At the DFT (PBEsol) level, Ta2NbSi in Ama2 shows a V/N of 16.3 Å³/atom. Measurements on Li2ZnI4 (Pnma) find a volume of 31.79 Å³/atom (diffraction). According to r2SCAN meta-GGA, orthorhombic lithium zinc iodide in Cmmm, orthorhombic has a V/N of 30.1 Å³/atom. According to CHGNet 0.3.0 (machine-learned potential), hexagonal germanium carbide in P6̄m2, hexagonal (-3% biaxial strain parallel to (0001)) has a V/N of 12.2 Å³/atom. At the Stillinger-Weber (force field) level, tetragonal Zn₂SeTe in P4̄m2, tetragonal (uniaxial strain ε = +0.5% along [001]) shows a V/N of 25.7 Å³/atom. At the r²SCAN+D3(BJ) level, trigonal Al₂Mg₂S₃Te₂ in P3̄m1, trigonal (-0.8% biaxial strain parallel to (0001)) shows a V/N of 23.6 Å³/atom. At the WC level, orthorhombic Mg₃SSeTe in Imm2, orthorhombic shows a V/N of 27.6 Å³/atom. At the rMS-RPBEl level, orthorhombic CrV₂Nb₃ in Cmmm, orthorhombic (+2.4% biaxial strain parallel to (001)) (remark: doubtful: it relaxed to a cell whose proportions differ from the given one's by over 8%) shows a V/N of 15.7 Å³/atom. According to r2SCAN meta-GGA, orthorhombic RuTa₂Ti in Immm, orthorhombic has a V/N of 16.3 Å³/atom.